Calculated properties

CdK6Te4 in P6_3mc by r²SCAN+rVV10 → largest coupling of a longitudinal thickness vibration 18.7 %, largest longitudinal piezoelectric stress coefficient 0.46 C/m², largest transverse coefficient e31,f of a clamped film 0.57 C/m², largest harvesting figure e31,f²/ε 3.9 GPa, largest coupling of a shear thickness vibration 23.5 %
ScLiBr4 in P2/c by hybrid DFT (HSE06) → theoretical band gap 4.08 eV
Cu3Si5P8 in Pmm2 by DFT (r2SCAN) → density 3.38 g/cm³, energy above competing phases 12 meV/atom, cohesive energy 4.14 eV/atom, states at Fermi level 0.14 per eV per atom
AlLiO2 in I4_1/amd by hybrid DFT (HSE06) → volume 7.7 Å³/atom [experimental value: AlLiO2 (P41212): volume 10.43 Å³/atom (345 K, diffraction)]
W4K2O13 in C2 by DFT (r2SCAN) → largest coupling of a longitudinal thickness vibration 48.7 %, largest longitudinal piezoelectric strain coefficient 33.5 pC/N, largest longitudinal piezoelectric stress coefficient 4.40 C/m², largest transverse coefficient e31,f of a clamped film 1.76 C/m², largest longitudinal piezoelectric voltage coefficient 120.9 mV m/N, largest harvesting figure e31,f²/ε 12.8 GPa
Hg2MoO4 in P2/c by r²SCAN+D4 → theoretical least direct gap 2.63 eV
ScAuO2 in R-3m by DFT (r2SCAN) → electron effective mass 0.64 m_e
Lu2O3 in Pbcn by DFT (r2SCAN) → bulk modulus 173 GPa [experimental value: Lu2O3 (Ia-3): bulk modulus 144 GPa (powder, equation of state)]
SrMg2In2N4 in Cm by DFT (r2SCAN) → density 5.20 g/cm³, energy above competing phases 29 meV/atom, cohesive energy 3.81 eV/atom
VTlOF4 in P4 by DFT (r2SCAN) → magnetic moment 0.00 μB/atom
YBCl in Cmcm by r²SCAN+rVV10 → formation energy -1.33 eV/atom
CeRaO3 in Pm-3m by DFT (r2SCAN) → volume 17.9 Å³/atom
β-Ir2PrSi2 by DFT (r2SCAN) (remark: 4f moments left out) → magnetic moment 0.00 μB/atom
Sb3AsO6 in P-1 by DFT (r2SCAN) → volume 18.0 Å³/atom
MnCaAsH in R-3m by DFT (r2SCAN) → volume 18.8 Å³/atom
Cd4KAs3 in R-3m by r²SCAN+rVV10 → formation energy -0.34 eV/atom